{"compound": "orthorhombic ordered Ga0.25Al0.75N (100) surface", "space_group": "Pmn21", "system": "7.8 Å thick", "method": "PBE0@PBE", "calculated band-gap energy [eV]": 4.46, "measured": "Ga0.25Al0.75N (alloy, wurtzite, P63mc): band gap = 5.25 eV (film, 300 K, deep-UV photoluminescence)"}
{"compound": "trigonal Ge4Si3C", "space_group": "P3m1", "method": "r²SCAN", "DOS within ~0.4 eV of E_F [states/eV per atom]": 0.089}
{"compound": "tetragonal Hf4CN2 (100) surface", "space_group": "I4/mmm", "system": "11.2 Å thick", "method": "WC", "remark": "doubtful: it includes the strain energy of another functional's geometry", "E_surf [J m⁻²]": 1.91}
{"compound": "α-Si3N4", "system": "carbon substitutional on nitrogen (site 4 of 4), site fraction 1/16", "method": "revPBE", "remark": "doubtful: it includes the strain energy of another functional's geometry", "ΔE_sub [eV]": 3.59}
{"compound": "monoclinic Si6C3SnGe2 (010) surface", "space_group": "Cm", "system": "16.2 Å thick", "method": "r²SCAN+SOC", "work function [eV]": 4.88}
{"compound": "tetragonal NbRu3", "space_group": "P4/mmm", "system": "copper substitutional on ruthenium (site 2 of 2), biaxial ε_∥ = -1.6% on (001), 8.33% Cu", "method": "PBE", "DOS within ~0.4 eV of E_F [states/eV per atom]": 0.936}
{"compound": "tetragonal LaFe2Si2 (101) surface", "space_group": "I4/mmm", "system": "15.0 Å thick", "method": "PBE", "remark": "doubtful", "average nearest-neighbor distance [Å]": 2.390, "vertical distance between the film's topmost and bottommost nuclei [Å]": 13.99, "closest atom–atom distance [Å]": 2.228}
{"compound": "rock salt KF (001) surface", "system": "10.8 Å thick", "method": "PBEsol", "remark": "doubtful", "calculated band-gap energy [eV]": 5.97, "measured": "bulk KF (rocksalt, Fm-3m): band gap = 10.7 eV"}
{"compound": "rhombohedral Bi2Te3", "space_group": "R-3m", "system": "two-dimensional crystal, 1L nanosheet", "method": "LDA", "cleavage energy [J m⁻²]": 0.32}
{"compound": "trigonal Ba2SrTi3O9", "space_group": "P-3m1", "method": "PBE", "CBM effective mass [m_0]": 0.60}
{"compound": "Sc5InN6", "space_group": "P-3m1", "method": "MACE-MPA-0 (machine-learned potential)", "bulk elastic modulus [GPa]": 184}
{"compound": "hexagonal NiHI (11-20) surface", "space_group": "P63/mmc", "system": "8.8 Å thick", "method": "PET-OMat-S (machine-learned potential)", "E_surf [J m⁻²]": 0.19}
{"compound": "CrBr3", "space_group": "R-3", "system": "sheet, 2 layers", "method": "LDA", "ionization potential (IP) [eV]": 6.25}
{"compound": "MnZnS2", "system": "(110)-oriented film, ~7 Å slab cut parallel to {100} of the cubic parent structure, with Sn occupying the outermost Mn sites", "method": "PBE", "DOS within ~0.2 eV of E_F [states/eV per atom]": 0.146, "largest local spin magnetic moment μ_spin [μB]": 4.362}
{"compound": "rhombohedral ScInO3", "space_group": "R32", "system": "germanium substitutional on indium, site fraction 1/8", "method": "MACE-MPA-0 (machine-learned potential)", "ΔE_sub [eV]": 0.33}
{"compound": "monoclinic ordered Si1.5Ge0.5C", "space_group": "P21", "method": "r²SCAN", "calculated band-gap energy [eV]": 0.00}